Computed values

When AuRu(CN)$_{3}$ (C2/m, No. 12) is calculated with DFT (r2SCAN), the magnetic moment per atom is 0.00 μ_B/atom. We ran DFT (r2SCAN) on BiMg$_{2}$AlSe$_{5}$ (P3m1, No. 156) and found that its mass density is 5.04 g/cm^3, its decomposition energy (negative if stable) is 28 meV/atom and its cohesive energy (E$_{coh}$) is 3.47 eV/atom. When KNa$_{2}$P (Pmmn, No. 59) is calculated with LAK, the volume is 27.3 A^3/atom. When Sc8Ru3Rh4 (Pm-3m) is calculated with DFT (r2SCAN), the volume is 17.4 A^3/atom. We ran r2SCAN+rVV10 on Na$_{3}$AlS$_{3}$ (C2, No. 5) and found that its formation energy per atom is -1.37 eV/atom. We ran r2SCAN+rVV10 on BaCaPb (Pnma, No. 62) and found that its bulk modulus B$_{0}$ is 29 GPa. When magnesium carbodiimide (MgCN$_{2}$) (R$\bar{3}$m, No. 166) is calculated with r2SCAN+rVV10, the mass density is 2.48 g/cm^3, the decomposition energy (negative if stable) is -324 meV/atom and the cohesive energy (E$_{coh}$) is 5.57 eV/atom. When MnFe$_{2}$P$_{2}$ (I4/mmm, No. 139) is calculated with DFT (r2SCAN), the formation energy per atom is -0.35 eV/atom. When RbZnScF$_{6}$ (F$\bar{4}$3m, No. 216) is calculated with DFT (r2SCAN), the volume is 15.0 A^3/atom. We ran DFT (r2SCAN) on Rb2LiWBr6 (P-6m2) and found that its mass density is 4.47 g/cm^3, its decomposition energy (negative if stable) is 52 meV/atom and its cohesive energy (E$_{coh}$) is 3.26 eV/atom. When TiMn6Ge6 (Immm) is calculated with DFT (r2SCAN), the formation energy per atom is -0.20 eV/atom. When TiN (P63/mmc) is calculated with DFT (r2SCAN), the formation energy per atom is -1.71 eV/atom. Experiment gives TiN (face-centred cubic, Fm-3m) a formation enthalpy of -80.5 kcal/mol, or -1.75 eV/atom. When IrSn$_{2}$ (Fm$\bar{3}$m, No. 225) (no spin) is calculated with DFT (r2SCAN), the formation energy per atom is -0.30 eV/atom. We ran DFT (r2SCAN) on SrFe$_{2}$O$_{4}$ (Cmcm, No. 63) and found that its volume is 11.4 A^3/atom. As measured, SrFe2O4 (P21/c) has a volume of 14.32 Å³/atom (diffraction). We ran DFT (r2SCAN) on ScCoH$_{6}$ (F$\bar{4}$3m, No. 216) and found that its magnetic moment per atom is 0.00 μ_B/atom. We ran DFT (r2SCAN) on MgBe$_{2}$H$_{6}$ (C2, No. 5) and found that its mass density is 0.95 g/cm^3 and its cohesive energy (E$_{coh}$) is 2.72 eV/atom. We ran r2SCAN+rVV10 on Cs$_{2}$PdAs$_{2}$ (Cmcm, No. 63) (no spin) and found that its mass density is 5.23 g/cm^3 and its cohesive energy (E$_{coh}$) is 3.08 eV/atom. When Mg$_{4}$Ti$_{4}$B$_{6}$O$_{5}$ (P$\bar{3}$m1, No. 164) is calculated with DFT-PBE, the formation energy per atom is -1.86 eV/atom. When cesium tetrafluoromanganate(II) (Cs$_{2}$MnF$_{4}$) (I4/mmm, No. 139) is calculated with r2SCAN+rVV10, the formation energy per atom is -3.03 eV/atom. We ran DFT (r2SCAN) on Ba2Zn3Sn (P6/mmm) and found that its magnetic moment per atom is 0.00 μ_B/atom. When cobaltic fluoride (CoF$_{3}$) (C2/c, No. 15) (element: Co) is calculated with PBEsol+U+V, the average U value from linear response theory is 6.68 eV, the average metal–ligand intersite Hubbard V from linear response is 1.34 eV and the d-orbital contribution to the valence band maximum from PBEsol+U+V is 11 %. We ran DFT (r2SCAN) on Fe$_{2}$NiPt$_{2}$ (Imm2, No. 44) and found that its formation energy per atom is -0.27 eV/atom. When Ti$_{2}$Ni (I4/mcm, No. 140) is calculated with DFT (r2SCAN), the mass density is 5.82 g/cm^3, the decomposition energy (negative if stable) is 25 meV/atom, the cohesive energy (E$_{coh}$) is 4.93 eV/atom and the N(E$_{F}$) is 1.18 per eV per atom. We ran DFT-PBE on GdTaN$_{2}$ (P6$_{3}$/mmc, No. 194) and found that its mass density is 12.21 g/cm^3, its cohesive energy (E$_{coh}$) is 6.96 eV/atom and its N(E$_{F}$) is 0.05 per eV per atom. When RbCuF$_{4}$ (I4/mcm, No. 140) is calculated with hybrid DFT (HSE06), the formation energy per atom is -2.02 eV/atom. When AgTcO(PO$_{4}$) (C2/c, No. 15) is calculated with DFT (r2SCAN), the magnetic moment per atom is 0.00 μ_B/atom. We ran DFT-PBE on YbHfO$_{3}$ (Pm$\bar{3}$m, No. 221) and found that its volume is 14.0 A^3/atom. We ran hybrid DFT (HSE06) on SrYbHf$_{2}$O$_{6}$ (Pmc2$_{1}$, No. 26) and found that its calculated lowest direct bandgap is 2.22 eV. When CsIrSe$_{2}$ (P$\bar{3}$m1, No. 164) is calculated with DFT (r2SCAN), the formation energy per atom is -0.72 eV/atom. When TlSe-type thallium indium selenide is calculated with r2SCAN+rVV10, the Tl s-orbital contribution to the top of the valence band is 27 %. When Th$_{2}$CoSi$_{3}$ (P6/mmm, No. 191) is calculated with DFT (r2SCAN), the formation energy per atom is -0.79 eV/atom. We ran DFT (r2SCAN) on UTaCN (Pnma) and found that its calculated energy gap is 0.00 eV.